Computed values

* Ca2MnI6, sheet: LDA calculated max. energy gap near E$_F$ 2.163 eV, calculated HOMO-LUMO gap 2.163 eV
* CoAlCl$_6$, two-dimensional structure: r2SCAN+rVV10 calculated max. energy gap near E$_F$ 2.070 eV, calculated HOMO-LUMO gap 2.070 eV
* Cd$_5$ZnS$_6$ (Pm), neutral vacancy on the sulfur sublattice (V$_\text{S}$) (site 4 of 6), simulation box of 24 atoms: HSE06 calculated max. energy gap near E$_F$ 1.919 eV, calculated HOMO-LUMO gap 1.919 eV
* Cd2Hg3Se2Te3 (Cm), neutral Te vacancy (next to 4 Cd), 30-atom cell: CAM-B3LYP calculated max. energy gap near E$_F$ 2.538 eV, calculated HOMO-LUMO gap 2.538 eV
* Rb$_2$LiAsO$_4$ (P2$_1$), strontium-for-rubidium substitution (Sr$_\text{Rb}$) (7-fold site), 1 in every 8 substituted: HISS calculated max. energy gap near E$_F$ 2.465 eV, calculated HOMO-LUMO gap 2.387 eV, total spin moment per cell 1 μ_B, largest local spin magnetic moment μ$_{spin}$ 0.244 μ_B
* HfNb$_3$O$_6$ (R$\bar{3}$), zirconium-for-hafnium substitution (Zr$_\text{Hf}$), 1 in every 4 substituted: DD-RSH-CAM calculated max. energy gap near E$_F$ 2.401 eV, calculated HOMO-LUMO gap 2.401 eV
* Na$_2$ZnSn$_2$S$_6$ (Fdd2): DD-RSH-CAM calculated max. energy gap near E$_F$ 3.723 eV, calculated HOMO-LUMO gap 3.723 eV; vs experimental value: band gap = 2.71 eV (orthorhombic)
* Y2GeO5 (C2/c), Co substituting for Ge, 1 in 4: DD-r2SCANH (remark: doubtful) calculated max. energy gap near E$_F$ 4.795 eV
* Ba3In2O5Cl2 (I4/mmm): DD-RSH-CAM calculated max. energy gap near E$_F$ 4.340 eV, calculated HOMO-LUMO gap 4.340 eV
* Ba$_2$La$_2$ZnW$_2$O$_{12}$ (R$\bar{3}$), niobium-for-tungsten substitution (Nb$_\text{W}$), 1 in every 4 substituted: HSE06 calculated max. energy gap near E$_F$ 4.235 eV, total spin moment per cell 1 μ_B, largest local spin magnetic moment μ$_{spin}$ 0.207 μ_B; vs experimental value: undoped Ba2La2ZnW2O12 (R-3): band gap = 3.75 eV (powder, diffuse reflectance)
* WMoSTe$_3$ (Cm): HSE06 calculated max. energy gap near E$_F$ 0.590 eV, calculated HOMO-LUMO gap 0.590 eV
* AgAlSe$_2$ (P$\bar{4}$m2), neutral silver-on-selenium antisite (Ag$_\text{Se}$), simulation box of 32 atoms: DD-RSH-CAM calculated max. energy gap near E$_F$ 0.937 eV, calculated HOMO-LUMO gap 0.914 eV, total spin moment per cell 1 μ_B, largest local spin magnetic moment μ$_{spin}$ 0.120 μ_B; vs experimental value: undoped AgAlSe2 (I-42d): band gap = 2.55 eV
* Ca4OCl6 (P63mc): PBEsol calculated max. energy gap near E$_F$ 5.380 eV, calculated HOMO-LUMO gap 5.380 eV
* NaBaHgSb (F$\bar{4}$3m), neutral sodium-on-barium antisite (Na$_\text{Ba}$), simulation box of 32 atoms: r2SCAN+rVV10 calculated max. energy gap near E$_F$ 0.932 eV, calculated HOMO-LUMO gap 0.000 eV
* In2Ga2As3Sb (Pmm2): HSE06 calculated max. energy gap near E$_F$ 0.362 eV, calculated HOMO-LUMO gap 0.362 eV
* γ-Si$_3$N$_4$ (Fd$\bar{3}$m), platinum-for-silicon substitution (Pt$_\text{Si}$) (6-fold site), doped with 16.7% platinum: MVS calculated max. energy gap near E$_F$ 2.942 eV, calculated HOMO-LUMO gap 2.942 eV; vs experimental value: undoped Si3N4 (γ, spinel, Fd-3m): band gap = 5.05 eV
* chalcopyrite CuAlTe$_2$, rhodium-for-aluminum substitution (Rh$_\text{Al}$), 1 in every 8 substituted: HSE06 calculated max. energy gap near E$_F$ 1.126 eV, calculated HOMO-LUMO gap 0.000 eV; vs experimental value: undoped CuAlTe2 (I-42d): band gap = 2.06 eV
* MgO (P3m1), chlorine-for-oxygen substitution (Cl$_\text{O}$) (site 4 of 6), 1 in every 24 substituted: mBEEF calculated max. energy gap near E$_F$ 4.201 eV, calculated HOMO-LUMO gap 0.000 eV; vs experimental value: undoped MgO (Fm-3m): band gap = 7.7 eV (direct, optical)
* Cs$_3$H$_2$Br (P$\bar{3}$m1): HSE06 calculated max. energy gap near E$_F$ 3.650 eV, calculated HOMO-LUMO gap 3.650 eV
* SrSnO$_3$ (C222$_1$): r2SCAN+rVV10 calculated max. energy gap near E$_F$ 2.780 eV, calculated HOMO-LUMO gap 2.780 eV; vs experimental value: SrSnO3 (Pnma): band gap = 4.0 eV (approximate value)
* zinc-blende ZnSe (F$\bar{4}$3m): HSE12 calculated max. energy gap near E$_F$ 2.750 eV, calculated HOMO-LUMO gap 2.750 eV; vs experimental value: band gap = 2.8 eV (bulk)
* MgZn5S2Se4 (Cm), neutral Mg-on-Zn antisite (site 5 of 5), 24-atom cell: HSE06 calculated max. energy gap near E$_F$ 2.807 eV, calculated HOMO-LUMO gap 2.807 eV
* B1 AlN, arsenic-for-aluminum substitution (As$_\text{Al}$), 1 in every 27 substituted: DD-r2SCANH calculated max. energy gap near E$_F$ 5.150 eV, calculated HOMO-LUMO gap 5.150 eV; vs experimental value: undoped AlN (hexagonal, P63mc): band gap = 6.0 eV
* Al$_8$P$_3$As$_4$Sb (Pm), neutral vacancy on the phosphorus sublattice (V$_\text{P}$) (site 2 of 3), simulation box of 64 atoms: SCAN calculated max. energy gap near E$_F$ 0.337 eV, calculated HOMO-LUMO gap 0.000 eV